DFT results

[r2SCAN] trigonal Br9Cs3Sb2, Sn substitutional on Sb, 1 in 4: substitution energy = -0.12 eV
[PBE+D3(BJ)] Hf4Se3Te5 (space group P3m1, trigonal), neutral antisite Te on the Se sublattice (site 3 of 3), 36-atom cell: density of states within about 0.4 eV of the Fermi level = 0.251 states/eV per atom
[PW91] In2BiTe3, (10-10) film, about 8 Å thick ({211} on the underlying cubic axes), with Y for the outermost In: work function = 4.92 eV
[PET-OMat-S (machine-learned potential)] TaTi3 (space group Fm-3m, cubic) (remark: doubtful: the cell and its end members may not have kept one structure): energy of mixing from Ta and Ti in the Im-3m structure = 14.52 meV/atom
[HSE06] HfZrV2S8 (space group P1): net moment = 0.17 μB per atom
[PBEsol] CoNiPd(110) slab (space group I4mm, tetragonal), 7.3 Å film: net moment = 1.00 μB per atom
[r2SCAN+D4] Sb4SeTe5 (space group P-1, triclinic), neutral antisite Se on the Sb sublattice (next to 1 Se and 5 Te), 30-atom cell: calculated gap between filled and empty levels = 0.000 eV
[LDA] GaInO4Zn(11-20) slab (space group R3m, rhombohedral), 4.9 Å film: mean distance to the nearest neighbour = 1.912 Å, distance between the film's outermost nuclei = 3.482 Å, shortest distance between two atoms = 1.821 Å
[PBE+D3] hexagonal SeZn, neutral interstitial Li, 36-atom cell: calculated widest gap near the Fermi level = 1.181 eV, calculated gap between filled and empty levels = 0.000 eV [expt.: undoped SeZn (wurtzite, P63mc): band gap 2.8 eV (0 K, direct)]
[LDA] PtS2 (space group P-3m1), sheet, 2 layers: mean electron mass = 0.35 electron masses
[PBEsol] Mg3Zn2O5 (space group R-3m), neutral Mg vacancy (site 2 of 2), 40-atom cell: net spin moment of the cell = 2 μB, largest spin moment on one atom = 0.198 μB
[optB88-vdW] Ge4H, 2D slab, with Br for the outermost H: work function = 5.62 eV
[PBEsol] GeO8Sn3 (space group P2, monoclinic): volume = 11.3 Å³ per atom
[r2SCAN] AlAs(110) slab, 10.1 Å film: calculated band gap = 1.13 eV [expt.: bulk AlAs (F-43m): band gap 2.2 eV (298 K)]
[PBE] Sr3Ca2O5 (space group C2/m), (010) surface, 3.5 Å film (remark: doubtful: it includes the strain energy of another functional's geometry): surface energy = 1.11 J/m²
[PBEsol] Ga5AlN6 (space group Cm), neutral Cu interstitial, 36-atom cell, from the pure elements: defect formation energy = 5.85 eV
[PBEsol] CdS5Zn4(11-20) slab (space group R3m, rhombohedral), 7.7 Å film: ionization potential = 6.05 eV
[PBEsol] AsLaMn, film, in (100) orientation,, about 8 Å thick (on the ordered crystal's own axes), with Y for the outermost La: mean distance to the nearest neighbour = 2.502 Å, height between the outermost atoms = 6.021 Å, distance from a replaced site to the nearest atom of the rest of the film = 2.799 Å
[PBEsol] Co2Ni2Al3In (space group I4mm): calculated band gap = 0.00 eV
[HSE06+D3(BJ)] Mg4Se3Te(010) slab (space group Cm, monoclinic), 10.8 Å film: ionization potential = 6.62 eV
[SevenNet-l3i5 (machine-learned potential)] L12 Ni3Pt(111) slab (space group Pm-3m, cubic), 6.2 Å film: surface energy = 1.98 J/m²
[HSE06] InN(11-20) slab, 9.0 Å film: calculated band gap = 1.14 eV [expt.: bulk InN (wurtzite, P63mc): band gap 0.69 eV (0 K)]
[HSE06@PBE] LuO3Y(11-20) slab (space group P3m1, trigonal), 7.2 Å film: calculated band gap = 4.35 eV
[MS2] rock-salt BaS (space group Fm-3m), neutral S vacancy, 32-atom cell, S-rich (remark: doubtful: it includes the strain energy of another functional's geometry): defect formation energy = 4.75 eV
[PBEsol] C6Si5Sn (space group P3m1, trigonal), neutral antisite Si on the Sn sublattice, 48-atom cell, from the pure elements: defect formation energy = -3.30 eV
[PBEsol] rock-salt SrTe(110) slab, 11.7 Å film: ionization potential = 4.05 eV
[r2SCAN] Si6VW2(010) slab (space group Immm, orthorhombic), 7.8 Å film (remark: doubtful: it includes the strain energy of another functional's geometry): surface energy = 2.52 J/m²
[PBE] R8 Ge (space group R-3), (11-20) surface, 12.3 Å film, hydrogen-capped: calculated band gap = 0.29 eV
[PBEsol] V4Zn5 (space group I4/mmm, tetragonal) (remark: doubtful: the average over energy may be far from the value at the Fermi level itself, and can even change the other way): density of states within about 0.4 eV of the Fermi level = 0.629 states/eV per atom
[PBE0@PBE] zinc-blende SZn(110) slab (space group F-43m, cubic), 7.6 Å film: ionization potential = 7.28 eV [expt.: ionisation energy 7.5 eV ((110) face, photoemission)]
[PBEsol] Al4O10SiSn (space group Amm2, orthorhombic) (remark: doubtful): hole mass (harmonic mean over directions) = 2.191 m_e
[PBE] C3HfNbTa2 (space group R3m, rhombohedral), neutral missing Ta atom (6-fold site), 28-atom cell, from the pure elements: defect formation energy = 5.39 eV